Computed values

With DFT (r2SCAN), we obtain for the Tb-Au-In compound TbAuIn (space group P63/mmc, hexagonal) (without spin polarization) a mean atomic volume of 23.0 Å^3/atom. Experimentally, TbAuIn (P-62m) has a volume of 22.49 Å³/atom (diffraction). Calculations on K2MgSiS4 (space group P21, monoclinic) with r2SCAN+rVV10 yield a mass density of 2.15 g/cm^3, an energy above the lowest-energy combination of other phases of 40 meV per atom and an atomization energy per atom of 3.96 eV atom⁻¹. With DD-r2SCANH with spin-orbit coupling, we obtain for Te2S7 (space group C2, monoclinic) a difference between the lowest direct and fundamental band gaps (E_dir − Eg) in DD-r2SCANH of 0.38 eV. With a fit to the RPA's screening (on r2SCAN's bands), we obtain for LiGeCl3 (space group P63, hexagonal) a reciprocal screening length of 1.21 Å⁻¹.